Calculated properties

1. AlBNP (P3m1): PBE volume per atom 11.6 A^3/atom
2. Ga8Te2Se5S (P3m1), -1.5% uniaxial strain along [11-20]: PBE+D3(BJ) volume per atom 25.3 A^3/atom
3. Ag2Au2TeSe (Amm2): vdW-DF volume per atom 27.7 A^3/atom
4. Cd4SeTe3 (R3m): PBE volume per atom 34.8 A^3/atom
5. Cs2PdI6 (I4/mmm), -0.5% isotropic strain within the (001) plane: MACE-MPA-0 (machine-learned potential) volume per atom 44.6 A^3/atom
6. alpha-quartz SiO2 (P3221), -2.4% biaxial strain in the (0001) plane: Vashishta (force field) volume per atom 12.2 A^3/atom; vs measured: unstrained SiO2 (P3121): volume = 12.56 Å³/atom (diffraction)
7. GeSiO4 (C2221): revPBE+D3 volume per atom 13.3 A^3/atom
8. Ni6In2BiSb (Pmm2), +1% isotropic strain within the (100) plane: PBEsol volume per atom 15.7 A^3/atom